Computed values

Compound & Symmetry & Method & K$_0$ [GPa] & measured \\
\hline
SrAgSb & P$\bar{6}$m2 & DFT-LDA & 55 & - \\
BaAlAs$_2$O$_8$ & P$\bar{3}$m1 & GGA-PBEsol & 73 & - \\
TiW$_4$ & R$\bar{3}$m & EAM (force field) & 239 & - \\
SrCaMg$_4$In$_2$Sn$_2$ & Amm2 & GGA-PBEsol & 42 & - \\
TiVNb$_2$O$_8$ & Immm & GGA-PBEsol & 229 & - \\
NaLaIn2Br6 & R3 & PET-OMAD-S (machine-learned potential) & 19 & - \\
Pb2GeSn & Pmm2 & GGA-PBEsol & 38 & - \\
KLi2Sb & R-3m & GGA-PBEsol & 17 & - \\
BaMgAg$_2$Ga & Imm2 & GGA-PBEsol & 47 & - \\
Ga$_5$NP$_3$As & R3m & GGA-PBEsol & 88 & - \\
Zr$_4$N$_3$ & I4/mmm & PET-MAD-S 1.6 (machine-learned potential) & 190 & - \\
WB2 & Pmmn & PET-OMAD-S (machine-learned potential) & 291 & WB2 (P63/mmc): bulk modulus = 349 GPa (powder, ultrasonic) \\
BaSr$_2$ZrAl$_2$O$_9$ & P$\bar{3}$m1 & GGA-PBEsol & 156 & - \\
AgNi & Pm$\bar{3}$m & GGA-PBEsol & 159 & - \\
TiNb$_2$Pt & Ama2 & PET-OMAD-S (machine-learned potential) & 181 & - \\
Ga$_7$N$_2$P$_4$As & R3m & GGA-PBEsol & 93 & - \\
Cd$_2$PtO$_4$ & Pbam & GGA-PBEsol & 159 & - \\
Y$_4$Sn$_3$Ge & Cm & MACE-MPA-0 (machine-learned potential) & 66 & - \\
WRu$_2$Cu & Fm$\bar{3}$m & PET-OMAD-S (machine-learned potential) & 276 & - \\
TiSnS4 & P2221 & PET-MAD-S 1.6 (machine-learned potential) & 15 & - \\
CaCu2O3 & Cmmm & HSE & 115 & - \\
HgGa$_2$Se$_2$ & R$\bar{3}$m & GGA-PBEsol & 21 & - \\
RuRh$_3$Au$_4$ & C222 & GGA-PBEsol & 233 & - \\
RuMo5Al2 & P-4m2 & GGA-PBEsol & 243 & - \\